Calculated properties

Formula  Space group  Case  measured  Method  Remark  Result
LiCuO  Cmme  -  LiCuO (I4/mmm): volume = 11.50 Å³/atom (diffraction)  PBE  -  cell volume per atom 12.7 Å³ per atom
In5GaN6  P31m  uniaxial [1-100] strain of +2%  -  PET-OMAD-S (machine-learned potential)  -  E_strained − E_unstrained 2.839 meV per atom; tension-positive uniaxial stress 3.096 GPa
In2GaAs3  Imm2  +6.75% shear deformation between [001] and [100]  -  vdW-DF2  without LO-TO splitting  highest phonon wavenumber at q = 0 (without LO–TO splitting) 215 cm⁻¹
CuIn2Sn2  C2/c  -  -  SevenNet-l3i5 (machine-learned potential)  without LO-TO splitting  highest phonon wavenumber at q = 0 (without LO–TO splitting) 143 cm⁻¹
AgIn  C2/m  -1.5% biaxial strain in the (001) plane  -  LDA (VWN)  -  density of states within about 0.2 eV of the Fermi energy 0.299 states/eV per atom; average band velocity magnitude at EF 12.23 10⁵ m/s
HfTaC2  P-4m2  under biaxial strain of -2% in the (100) plane  -  PBEsol  -  density of states within about 0.2 eV of the Fermi energy 0.329 states/eV per atom; average band velocity magnitude at EF 6.020 10⁵ m/s; E_strained − E_unstrained 11.16 meV per atom; direction-averaged in-plane stress σip (positive for tension) -5.860 GPa
Mg2SSe  P4/mmm  uniaxial [110] strain of +0.75%  -  PBE  -  lowest optical phonon frequency at Γ (imaginary shown as negative) 106.7 cm⁻¹
MoSSe  P-6m2  -  -  PET-OMAD-S+D3(BJ) (machine-learned potential)  -  cell volume per atom 17.4 Å³ per atom
TaMoS2Se2  Pm  -  -  optB88-vdW  -  density of states within about 0.2 eV of the Fermi energy 0.544 states/eV per atom
sulfur (S)  P3121  under biaxial strain of +1.5% in the (0001) plane  unstrained S (Fddd): volume = 26.15 Å³/atom (293 K, diffraction)  PBE+D3(BJ)  -  cell volume per atom 24.5 Å³ per atom
GeSi3  Imm2  -  -  PET-OMat-S (machine-learned potential)  -  cell volume per atom 21.1 Å³ per atom
Mo2PS2  R-3m  at 3 GPa  -  PBE+D3(BJ)  -  cell volume per atom 15.2 Å³ per atom
NiCu7  C2/m  -  -  PET-OMat-S (machine-learned potential)  without LO-TO splitting  highest phonon wavenumber at q = 0 (without LO–TO splitting) 261 cm⁻¹
pyrite-type silica  -  at 8 GPa  SiO2 (amorphous): electron mass = 0.5 m_e (film, tunnelling effective mass, thermally grown thin oxide, Fowler-Nordheim tunnelling)  optB88-vdW  -  effective mass of electrons 0.41 m_0
Sc3SbSe3Te3  Pm  -  -  r2SCAN+rVV10  -  lowest optical phonon frequency at Γ (imaginary shown as negative) 55.15 cm⁻¹
Si6GeSn5  Cm  -  -  PBEsol  -  unit-cell parameter a 11.53 Å; b lattice parameter 4.178 Å; cell parameter along the c axis 13.79 Å; theoretical density 4.184 g/cc; mean nearest-neighbour (NN) spacing 2.462 Å; β (conventional cell) 94.50 deg